Computed values

InGa3Te2Se2 [No. 1]; r2SCAN+D3(BJ); atomic volume: 29 A^3/atom
Fe6Ge2P [No. 189]; PBEsol; atomic volume: 12 A^3/atom
Ag3Sn [No. 139]; PET-MAD-S 1.6 (machine-learned potential); atomic volume: 19 A^3/atom; vs expt.: Ag3Sn (Pmmn): volume 18.49 Å³/atom (diffraction)
CsRbNbVN4 [No. 216]; PET-OMAD-S (machine-learned potential); atomic volume: 20 A^3/atom
Ti5GeSb2 [No. 140]; r2SCAN; atomic volume: 18 A^3/atom
Fe12Ga2SiGe [No. 139]; PBEsol; atomic volume: 11 A^3/atom
PtPd [No. 187]; PET-OMAD-S (machine-learned potential); atomic volume: 15 A^3/atom
stannite copper zinc germanium selenide; PET-MAD-S 1.6 (machine-learned potential); atomic volume: 22 A^3/atom; vs expt.: volume 21.73 Å³/atom (diffraction)
La2Rh3Ge [No. 194]; MACE-MPA-0 (machine-learned potential); atomic volume: 19 A^3/atom
Cd2Zn4S5Te [No. 143]; PBEsol; atomic volume: 22 A^3/atom
Co6Pd [R-3m]; PET-OMat-S (machine-learned potential); atomic volume: 12 A^3/atom
Ti6C5O [No. 12]; PBEsol; atomic volume: 10 A^3/atom
SrSnS2 [P21/m]; r2SCAN; atomic volume: 27 A^3/atom
LaFCl2 [Cmcm]; SevenNet-0+D3(BJ) (machine-learned potential); atomic volume: 24 A^3/atom
Y2Nb3C4 [C2/m]; r2SCAN; atomic volume: 14 A^3/atom
ScHfIr2 [No. 65]; PET-OMat-S (machine-learned potential); atomic volume: 17 A^3/atom